[GW (G0W0 from PBE)] TaNbO5 (Pm): calculated smallest direct gap = 4.178 eV
[DFT-LDA] GeSi3O8 (C2): calculated smallest direct gap = 4.835 eV
[HSEsol] Ge3Si (P-4m2), -2% biaxial strain in the (100) plane: calculated smallest direct gap = 0.771 eV
[GLLB-SC] ordered Sn0.25Si0.75O2 (R3m), external pressure of 7.5 GPa: calculated smallest direct gap = 6.948 eV
[DFT (PBE)] LiGaHf2O6 (Pmm2): calculated smallest direct gap = 1.981 eV
[DFT (PBEsol)] In2GaP3 (Cm), (001) in-plane biaxial strain of -1.5%, no out-of-plane cell relaxation: calculated smallest direct gap = 0.947 eV
[RPBE+D3] rutile germanium(IV) oxide (P42/mnm): calculated smallest direct gap = 1.215 eV [experimental value: band gap = 4.68 eV (rutile, 10 K, optical absorption)]
[GW (G0W0 from PBE)] CsBrF6 (R-3): calculated smallest direct gap = 6.984 eV
[HSE06 hybrid DFT] BeSc2P2Se (P-6m2): calculated smallest direct gap = 2.218 eV
[r²SCAN+rVV10] cubic perovskite GeTiO3: calculated smallest direct gap = 2.434 eV
[HSE06@PBE] hafnium(IV) chloride (P2/c), +1% [001] uniaxial strain, lateral dimensions fixed: calculated smallest direct gap = 5.423 eV
[PBE0@PBE] Mg2Zn2SSe3 (P3m1), (0001)-plane biaxial strain: -0.5%: calculated smallest direct gap = 3.658 eV
[HSE06 hybrid DFT] Sr2CdP2 (Ibam), lattice fixed to that of Sr2ZnP2: calculated smallest direct gap = 1.653 eV
[DFT (PBEsol)] rhombohedral perovskite cesium tribromogermanate: calculated smallest direct gap = 0.443 eV
[r2SCAN meta-GGA] platinum disulphide, atomically thin sheet: calculated smallest direct gap = 2.174 eV
[PBE0@PBE] ordered ZnS0.5Te0.5 (P-4m2), (110)-plane biaxial strain: -0.75%: calculated smallest direct gap = 2.465 eV
[SCAN] Ge3TiO8 (C2/m): calculated smallest direct gap = 2.418 eV
[GW (G0W0 from PBE)] YScGaN3 (P3m1): calculated smallest direct gap = 2.585 eV
[HSE03] rhombohedral barium metatitanate (R3m), external pressure of 12 GPa: calculated smallest direct gap = 3.373 eV [experimental value: BaTiO3 (tetragonal, P4mm) at ambient pressure: smallest direct gap = 3.13 eV (single crystal, 298 K, from k^2 extrapolation, optical absorption edge)]
[HSE06 hybrid DFT] LaInSc2O6 (R3), lattice fixed to that of LaYSc2O6: calculated smallest direct gap = 4.573 eV
[optB88-vdW] CsGeBrI2 (Pmm2): calculated smallest direct gap = 0.731 eV
[HSE06@PBE] LiSbTe2 (R-3m), -2% biaxial strain in the (0001) plane: calculated smallest direct gap = 1.246 eV
[DFT (PBEsol)] HfPtSe2Te2, sheet, +1.5% biaxial strain in its plane: calculated smallest direct gap = 0.724 eV
[GLLB-SC] ordered NaCl0.5Br0.5 (R-3m), (10-10)-plane biaxial strain: -1%: calculated smallest direct gap = 8.017 eV